At the MACE-MPA-0 (machine-learned potential) level, Co6NiTa2V2 (space group P3m1) shows a bulk modulus K of 213 GPa.
At the MACE-MPA-0 (machine-learned potential) level, CuRu2Zr3 (space group P4/mmm) shows a bulk modulus K of 147 GPa.
According to PET-OMat-S (machine-learned potential), Cu6CoNi (space group P-6m2) has a bulk modulus K of 156 GPa.
At the PBEsol level, NbCrN (space group P4/nmm) shows a bulk modulus K of 307 GPa.
At the PET-OMat-S (machine-learned potential) level, FeO6PbTe (space group P-31m) shows a bulk modulus K of 51 GPa.
According to PET-OMAD-S (machine-learned potential), BGa4In3Sb8 (space group P3m1) has a bulk modulus K of 48 GPa.
According to HSE06, Hf2Ti2BiSb (space group I4mm) has a bulk modulus K of 123 GPa.
According to PBEsol, Co2PdPtSn2 (space group P3m1) has a bulk modulus K of 165 GPa.
At the PBEsol level, TaNbB4 (space group Cmmm) shows a bulk modulus K of 311 GPa.
When N (solid) at ambient pressure is measured, the bulk modulus is 1.2 GPa (isothermal). According to rev-vdW-DF2, nitrogen (N) (space group P2_1) (under 4 GPa pressure) has a bulk modulus K of 22 GPa.
According to MACE-MPA-0 (machine-learned potential), BaPt2Si (space group Pmmn) has a bulk modulus K of 81 GPa.
At the r2SCAN level, Ag5Pt3 (space group R-3m) shows a bulk modulus K of 160 GPa.
Experimentally, unstrained KHF2 (I4/mcm) has a bulk modulus of 25.1 GPa (powder). According to r2SCAN, potassium bifluoride (KHF2) (space group C2/m) (at the lattice parameters of TlHF2) has a bulk modulus K of 12 GPa.
According to PBEsol, AuC4CuK2 (space group P4/mmm) has a bulk modulus K of 39 GPa.
At the PBEsol level, B20 GeRu shows a bulk modulus K of 197 GPa.
According to MACE-MPA-0 (machine-learned potential), Ag8Si (space group I4/mmm) has a bulk modulus K of 82 GPa.
According to SG4, Cu2GeS2Te (space group Imm2) has a bulk modulus K of 76 GPa.
At the MACE-MPA-0 (machine-learned potential) level, Sb4Sc5Te (space group Immm) shows a bulk modulus K of 64 GPa.
At the SevenNet-l3i5 (machine-learned potential) level, GeInO3 (space group P-31m) shows a bulk modulus K of 90 GPa.
According to PET-OMat-S (machine-learned potential), HfMn2Ni9 (space group P4/mmm) has a bulk modulus K of 173 GPa.
At the GFN1-xTB (tight binding) level, C2NTi3 (space group Immm) shows a bulk modulus K of 260 GPa.
According to HSE06, MgSc2Se2Te2 (space group C2) has a bulk modulus K of 21 GPa.
According to PET-OMat-S (machine-learned potential), CoIrMoRh (space group Pmmm) has a bulk modulus K of 255 GPa.
At the PBEsol level, GeRu3 (space group Pm-3m) shows a bulk modulus K of 274 GPa.